Computed values

RhMgSi (space group P4/nmm, tetragonal) by r2SCAN → volume per atom 16.3 Å³/atom
C$_{9}$H$_{16}$N$_{2}$O$_{7}$S (space group P2$_{1}$, monoclinic) by r2SCAN+rVV10 shifted to the HSE06 gap → static refractive index n(0) 1.60, electronic contribution to the dielectric constant 2.56, n(589 nm) 1.62, static electronic birefringence 0.064, Δn at 589 nm 0.073, V$_{d}$ 39
Ag2SnF6 (space group P21/c) by r2SCAN → heat of formation -2.04 eV/atom
Mg$_{3}$Fr$_{2}$F$_{8}$ (space group C2/m, monoclinic) by r2SCAN shifted to the HSE06 gap + SOC → static refractive index n(0) 1.47, electronic contribution to the dielectric constant 2.15, n(589 nm) 1.47, static electronic birefringence 0.018, Δn at 589 nm 0.019, V$_{d}$ 82
Fr$_{2}$HfB$_{2}$O$_{6}$ (space group R$\bar{3}$m, rhombohedral) by HSE06 → calculated smallest direct gap 4.28 eV, calculated band-gap energy (incl. SOC) 4.28 eV, calculated lowest direct bandgap including spin-orbit interaction 4.28 eV
Pt$_{2}$NiCoLa$_{8}$ (space group P2/m, monoclinic) by r2SCAN → main component V$_{zz}$ of the EFG tensor at Co 5.02 ×10²¹ V/m², Co quadrupolar asymmetry parameter η$_{Q}$ 0.77, magnitude of C$_{Q}$(Co) 50.9 MHz, Co NQR frequency ν$_{NQR}$ (highest line) 10.2 MHz, main component V$_{zz}$ of the EFG tensor at Ni 4.36 ×10²¹ V/m², Ni quadrupolar asymmetry parameter η$_{Q}$ 0.69
Pd$_{5}$ULi$_{2}$ (space group I4/mmm, tetragonal) by r2SCAN → per-atom electron population of the occupied U(6d) states 2.8, occupied U 6d band center relative to the Fermi level -3.71 eV, per-atom electron population of the occupied U(5f) states 2.9, occupied U 5f band center relative to the Fermi level -1.39 eV, per-atom electron population of the occupied Pd(4d) states 9.3, occupied Pd 4d band center relative to the Fermi level -3.40 eV
BaGaB4O8(OH)·H2O (space group P-1) by r2SCAN → per-atom electron population of the occupied Ba(5p) states 5.9, centre of gravity of the occupied Ba 5p states with respect to the top of the valence band -9.97 eV, per-atom electron population of the occupied Ga(4s) states 0.5, centre of gravity of the occupied Ga 4s states with respect to the top of the valence band -5.90 eV, per-atom electron population of the occupied Ga(4p) states 0.8, centre of gravity of the occupied Ga 4p states with respect to the top of the valence band -3.74 eV
CuIBr3 (space group P-1) by r2SCAN+rVV10 → calculated smallest direct gap 0.51 eV, calculated band-gap energy (incl. SOC) 0.36 eV
PaAlMg$_{2}$S$_{6}$ (space group R3, rhombohedral) by HSE06 → calculated band-gap energy 2.75 eV
LiV$_{2}$F$_{10}$·2H$_{2}$O (space group P1, triclinic) by r2SCAN+U+rVV10 → energy above the hull (EAH) 33 meV/atom, density 2.83 g/cm^3
CaSn2As2 (space group R-3m) by r2SCAN+rVV10 → ħω_p 0.96 eV, root-mean-square Fermi velocity 3.78 ×10⁵ m/s, ρ$_{0}$ × λ 215 ×10⁻¹⁶ Ω m², smallest intraband plasma frequency 0.80 eV, maximum Drude plasma frequency 1.03 eV, product of resistivity and electron mean free path along the most favourable axis 194 ×10⁻¹⁶ Ω m²
Ag$_{2}$La$_{4}$N (space group C2/m, monoclinic) by r2SCAN → mean net atomic charge of La from Bader analysis 1.12 e, mean net atomic charge of Ag from Bader analysis -1.33 e, mean net atomic charge of N from Bader analysis -1.83 e
Ag5Au2Zn (space group Pbam) by r2SCAN → main component V$_{zz}$ of the EFG tensor at Zn 1.90 ×10²¹ V/m², Zn quadrupolar asymmetry parameter η$_{Q}$ 0.10, magnitude of C$_{Q}$(Zn) 5.62 MHz, Zn NQR frequency ν$_{NQR}$ (highest line) 1.68 MHz
C$_{22}$H$_{32}$N$_{12}$O$_{10}$Zn (space group P$\bar{1}$, triclinic) by HSE06 → calculated smallest direct gap 3.85 eV, calculated band-gap energy (incl. SOC) 3.82 eV
TlK$_{2}$Rb$_{3}$I$_{6}$ (space group C2/m, monoclinic) by r2SCAN+rVV10 → main component V$_{zz}$ of the EFG tensor at K 0.21 ×10²¹ V/m², K quadrupolar asymmetry parameter η$_{Q}$ 0.08, magnitude of C$_{Q}$(K) 0.302 MHz, K NQR frequency ν$_{NQR}$ (highest line) 0.151 MHz, main component V$_{zz}$ of the EFG tensor at Tl 1.08 ×10²¹ V/m², Tl quadrupolar asymmetry parameter η$_{Q}$ 0.17
C$_{17}$H$_{8}$F$_{3}$N$_{5}$ (space group P$\bar{1}$, triclinic) by r2SCAN+rVV10 → per-atom electron population of the occupied F(2p) states 5.1, centre of gravity of the occupied F 2p states with respect to the top of the valence band -6.65 eV
IrMn$_{3}$Ge (space group P2$_{1}$3, cubic) by r2SCAN → main component V$_{zz}$ of the EFG tensor at Mn 4.49 ×10²¹ V/m², Mn quadrupolar asymmetry parameter η$_{Q}$ 0.64, magnitude of C$_{Q}$(Mn) 35.8 MHz, Mn NQR frequency ν$_{NQR}$ (highest line) 10.0 MHz, main component V$_{zz}$ of the EFG tensor at Ge 3.73 ×10²¹ V/m², Ge quadrupolar asymmetry parameter η$_{Q}$ 0.32
PtY$_{4}$PSe$_{2}$ (space group P2/m, monoclinic) by r2SCAN → per-atom electron population of the occupied Y(4d) states 2.0, occupied Y 4d band center relative to the Fermi level -3.15 eV, per-atom electron population of the occupied Pt(5d) states 9.0, occupied Pt 5d band center relative to the Fermi level -3.69 eV, per-atom electron population of the occupied P(3p) states 4.0, occupied P 3p band center relative to the Fermi level -3.07 eV
C$_{34}$H$_{28}$N$_{4}$ (space group C2/m, monoclinic) by HSE06 → calculated band-gap energy 1.60 eV
Mn$_{2}$K$_{3}$I$_{8}$ (space group R$\bar{3}$m, rhombohedral) by r2SCAN+U+rVV10 → J$_{s}$ 0.19 T, spin polarisation P(E$_{F}$) 100 %
GaPt$_{2}$BaGe (space group I4mm, tetragonal) by r2SCAN → main component V$_{zz}$ of the EFG tensor at Ba -12.1 ×10²¹ V/m², Ba quadrupolar asymmetry parameter η$_{Q}$ 0.00, magnitude of C$_{Q}$(Ba) 68.8 MHz, Ba NQR frequency ν$_{NQR}$ (highest line) 34.4 MHz, main component V$_{zz}$ of the EFG tensor at Ga 4.99 ×10²¹ V/m², Ga quadrupolar asymmetry parameter η$_{Q}$ 0.00
RhTiHf (space group P4/nmm, tetragonal) by r2SCAN → minimum Ti–Rh interatomic distance 2.68 Å, minimum Hf–Rh interatomic distance 2.83 Å
GdNiSn (space group Pnma) by r2SCAN → volume per atom 20.6 Å³/atom; vs expt.: volume = 20.76 Å³/atom (diffraction)
AlCs$_{2}$BSe$_{4}$ (space group C2, monoclinic) by HSE06 → calculated band-gap energy 3.66 eV
RbSbSe$_{2}$ (space group P$\bar{1}$, triclinic) by r2SCAN+rVV10 shifted to the HSE06 gap → calculated absorption edge offset above E$_{g}$ 0.16 eV, E$_{onset}$ (direct absorption, α = 10/μm) 2.63 eV, direct absorption coefficient at 589 nm 0.00 per μm, ideal PCE at 0.5 μm absorber thickness (direct transitions only) 14.5 %
C$_{7}$H$_{3}$O$_{2}$N$_{2}$Cl (space group P$\bar{1}$, triclinic) by r2SCAN+rVV10 → volume per atom 11.9 Å³/atom; vs expt.: volume = 12.91 Å³/atom (294 K, diffraction)
TaFeTe$_{4}$ (space group C2/m, monoclinic) by r2SCAN+rVV10 → Fermi-level density of states g(E$_{F}$) in the presence of SOC 0.27 per eV per atom
CrYO$_{3}$ (space group R$\bar{3}$c, rhombohedral) by r2SCAN+U → electron mass m* in the basal (ab) plane 1.2 m₀, effective electron mass in the c direction 1.4 m₀
Ti6WIr5 (space group Cmmm) by r2SCAN → second-order elastic constant C$_{11}$ 358 GPa, second-order elastic constant C$_{12}$ 181 GPa, second-order elastic constant C$_{13}$ 196 GPa, second-order elastic constant C$_{22}$ 360 GPa, second-order elastic constant C$_{23}$ 194 GPa, second-order elastic constant C$_{33}$ 296 GPa
ScY$_{6}$Te$_{8}$ (space group Fm$\bar{3}$m, cubic) by r2SCAN+rVV10 → mean net atomic charge of Y from Bader analysis 1.69 e, mean net atomic charge of Sc from Bader analysis 1.59 e, mean net atomic charge of Te from Bader analysis -1.47 e
TiCsAt$_{3}$ (space group P6$_{3}$/mmc, hexagonal) by HSE06 → calculated band-gap energy 2.26 eV